Crystal	Symmetry	experimental value	Method	Remark	Result
CdEuSb2	I4/mmm	-	r²SCAN+rVV10	-	heat of formation -0.72 eV per atom
Ge2HS4Br	P1	-	r²SCAN+D4	-	magnetization M 0.00 μB/atom
GaBa2GeN	P21/m	volume 26.90 Å³/atom (diffraction)	DFT-r2SCAN	-	V/N 27.1 Å³ per atom
MnBi2O3F3	Pc	-	r²SCAN+rVV10	-	V/N 13.3 Å³ per atom
Fe2TiP2	Pnma	-	DFT-r2SCAN	-	heat of formation -0.66 eV per atom
(C4H7N)2(Br2)	P-1	-	r²SCAN+D4	-	theoretical band-gap energy 3.01 eV
VCsBr3	P63/mmc	ordered moment 1.87 μB (CsNiCl3 type, for V, neutron diffraction)	DFT-r2SCAN	-	maximum on-site magnetic moment 2.51 μB; net magnetization 0.00 T; magnetic energy difference ΔE = E_other − E_FM (lowest-energy other order) -107 meV per magnetic atom
Cd3K2RbSb3	P-6m2	-	HSEsol	-	theoretical band-gap energy 0.73 eV
VTiO3	R3c	-	DFT-r2SCAN	-	V/N 10.2 Å³ per atom
Bi2AcLi2K	P-3m1	-	DFT-r2SCAN	-	B_0 23 GPa
ScSrLiF6	C2	-	DD-r²SCANH with spin-orbit coupling	-	DD-r2SCANH minimum direct gap minus fundamental gap 0.00 eV
CrFeO3	R-3	-	r²SCAN+U	-	maximum on-site magnetic moment 3.90 μB; net magnetization 0.47 T; magnetic energy difference ΔE = E_other − E_FM (lowest-energy other order) -143 meV per magnetic atom
AlCaBO4	I-4	-	DFT-HSE06	-	heat of formation -2.85 eV per atom
CoNa2SiO4	I-4	-	r²SCAN+U	-	theoretical band-gap energy 3.18 eV
CrB-type VB	Cmcm	formation enthalpy -0.71768 eV/atom (298 K)	DFT-PBE	-	heat of formation -0.86 eV per atom
MgSi(OH)6	P1	-	r²SCAN+rVV10	-	heat of formation -1.77 eV per atom
TbIrPt2Ge4	C2/m	-	DFT-r2SCAN	-	theoretical density 12.06 g cm⁻³; ΔE vs. competing phases 91 meV atom⁻¹; density of states at the Fermi level 0.40 per eV per atom
ScTiSi	P-62m	-	DFT-PBE	-	magnetization M 0.00 μB/atom
Ni5Sr2O10Br2	P-1	-	r²SCAN+rVV10	the magnetic order is undecided	magnetization M 0.00 μB/atom
Mn2BiO5	Pbam	-	r²SCAN+U	-	heat of formation -1.81 eV per atom
VMnLiO4	Cmcm	-	DFT-PBE	-	maximum on-site magnetic moment 3.92 μB; net magnetization 0.00 T; magnetic energy difference ΔE = E_other − E_FM (lowest-energy other order) -39 meV per magnetic atom
C-type Lu2Si2O7	-	volume 12.51 Å³/atom (293 K, diffraction)	r²SCAN, at 300 K with vibrations	-	vibrationally corrected r²SCAN volume at 300 K 12.62 Å³ per atom
AgSbP2S6	P-31c	-	DFT-HSE06	-	theoretical smallest direct band-gap energy E_g,dir 2.42 eV
MnZrH3	Cmcm	-	DFT-PBE	-	magnetization M 0.00 μB/atom